Calculated properties

L12 ScPt3 in Pm-3m
functional: r2SCAN+rVV10
C44: 128.7 GPa
polycrystalline Poisson's ratio ν (Hill average): 0.299
aggregate compressional wave velocity VP: 4.693 km/s
transverse elastic wave velocity in the polycrystal: 2.511 km/s
Debye temperature from elastic constants: 333.7 K

CdP2 in I4122
functional: r2SCAN
volume per atom: 22.4 Å³/atom
lab value: CdP2 (Pna21): volume 23.07 Å³/atom (diffraction)

Hf2N2ClBr in Pmm2
functional: optB88-vdW
computed minimum direct band gap: 2.298 eV

MoTi2Cr2N5 in R3m
functional: PBE
volume per atom: 9.4 Å³/atom

4H-CdTe
functional: PBEsol
hole conductivity effective mass (directional harmonic mean): 0.154 m0
lab value: CdTe (F-43m): hole mass 0.72 mₑ (of the heavy hole)

monoclinic KO3Cl in P21/m, +0.75% shear strain between [100] and [010]
functional: PBEsol
remark: without LO-TO splitting
highest-frequency Γ mode without LO–TO splitting: 936 cm^-1
lab value: unstrained KO3Cl (P21/m): highest zone-centre phonon 982 cm⁻¹ (Raman)

In4PAs3 in R3m
functional: PBE
remark: without LO-TO splitting
highest-frequency Γ mode without LO–TO splitting: 295 cm^-1

BeFeNi2 in P4/mmm
functional: PBE
volume per atom: 10.1 Å³/atom

ZnSe
functional: MACE-MPA-0 (machine-learned potential)
bulk modulus B: 58 GPa
lab value: bulk modulus 62.4 GPa (zincblende)

La2YTiO6 in P3m1
functional: SevenNet-l3i5 (machine-learned potential)
volume per atom: 14.4 Å³/atom

B2Al3P2As3 in Imm2
functional: revTPSS
volume per atom: 18.1 Å³/atom

Ru11Ni in Pmm2
functional: SevenNet-l3i5 (machine-learned potential)
remark: without LO-TO splitting
highest-frequency Γ mode without LO–TO splitting: 240 cm^-1